- MgCdGa4O8 (#216), +2% biaxial strain in the (001) plane: PBE density 5.572 g/cm³, mean distance to the nearest neighbour 2.021 Å, shortest distance from Mg to its first shell of neighbours 2.051 Å, longest distance from Mg to its first shell of neighbours 2.051 Å, strain normal to the (001) plane -2.600 %
- α-cristobalite SiO2 (P41212), at 8 GPa: PBEsol volume 11.0 Å³ per atom [lab value: SiO2 (P41212) at ambient pressure: volume = 14.27 Å³/atom (296 K, diffraction)]
- BiSbS3, two-dimensional (2D) nanosheet, +3% biaxial strain in its plane: PBEsol+D3(BJ) (remark: doubtful) electron affinity 5.58 eV
- WC-type NbN (#187), -3% biaxial strain in the (0001) plane: PBEsol volume 10.1 Å³ per atom [lab value: unstrained NbN (P-6m2): volume = 10.44 Å³/atom (diffraction)]
- MgS (#186), -2% biaxial strain in the (0001) plane: PBEsol lowest optical phonon at the zone centre (negative if imaginary) 31.22 cm⁻¹, mean electronic relative permittivity 4.158, long-wavelength refractive index (mean over directions) 2.039, birefringence (extraordinary less ordinary index) 0.013 [lab value: unstrained MgS (Fm-3m): refractive index = 2.271 (at 589 nm, 298 K); unstrained MgS (rock-salt, Fm-3m): electronic permittivity = 5.11]
- CoBi2VO6 (#15): r²SCAN largest spin moment on one atom 2.660 μB
- TiNbAl6 (C2/m), +1% biaxial strain in the (100) plane: rev-vdW-DF2 calculated band gap 0.00 eV
- TiVSi4 (#22), +1% biaxial strain in the (100) plane: PET-OMAD-S (machine-learned potential) energy relative to the unstrained cell 2.851 meV/atom, mean in-plane stress, positive in tension 3.498 GPa
- Sn2ZrTiO6 (#99): PBE (remark: doubtful: it includes the strain energy of another functional's geometry) energy of formation -2.36 eV per atom
- InB2N3 (#156), -1.2% uniaxial strain along [0001]: PBEsol volume 8.6 Å³ per atom
- Co2Cu3Al5 (#123): PBE volume 12.7 Å³ per atom
- InSbNAs (#160): WC (remark: doubtful: the gap is so narrow that the bands may be inverted) mean electron mass 0.07 electron masses
- GeSi4 (R3m): PBEsol calculated band gap 0.42 eV [lab value: Si0.8Ge0.2 (alloy, amorphous): optical gap = 1.62 eV (film, hydrogenated (a-Si1-xGex:H), glow discharge)]
- TiSSe, two-dimensional (2D) nanosheet: PBE ionization potential 6.23 eV
- Ta2NbVO10 (Pm): SCAN (remark: doubtful: it includes the strain energy of another functional's geometry) energy of formation -2.89 eV per atom
- wurtzite GaN (#186), on the lattice of AlN: HSE06 calculated band gap 3.88 eV [lab value: unstrained GaN (P63mc): band gap = 3.4 eV (bulk)]
- FeSbS4 (#65): LDA (remark: doubtful: the average over energy may be far from the value at the Fermi level itself, and can even change the other way) density of states within about 0.4 eV of the Fermi level 0.769 states/eV per atom
- Ni2InSb (#123): PET-OMat-S (machine-learned potential) elastic constant C44 11.80 GPa, Poisson's ratio (Hill average) 0.449, longitudinal speed of sound in a polycrystal 3.639 km/s, transverse speed of sound in a polycrystal 1.107 km/s, elastic Debye temperature 148.1 K
- TiNiSi4 (#22): LAK density of states within about 0.2 eV of the Fermi level 0.539 states/eV per atom
- Ga3Al2AsSb4 (#8), -1% biaxial strain in the (001) plane: PBEsol volume 27.3 Å³ per atom
- GaB5N6 (#189), -2.4% biaxial strain in the (11-20) plane: rev-vdW-DF2 volume 9.3 Å³ per atom
- In4Al2P3N3 (#8): PBEsol mean distance from the N site to its 4 nearest neighbours 2.142 Å
- Ga3PAsSb (P3m1): PBEsol (remark: doubtful: the k-mesh, or the interpolation on it, may be too coarse) shear modulus (Hill average) 36.74 GPa, Young's modulus (Hill average) 92.80 GPa, elastic constant C11 116.8 GPa, elastic constant C12 43.94 GPa, Poisson's ratio (Hill average) 0.263, Vickers hardness (empirical estimate) 5.548 GPa
- VPtS4 (#12): PBE+D3(BJ) mean distance from the S site to its 3 nearest neighbours 2.387 Å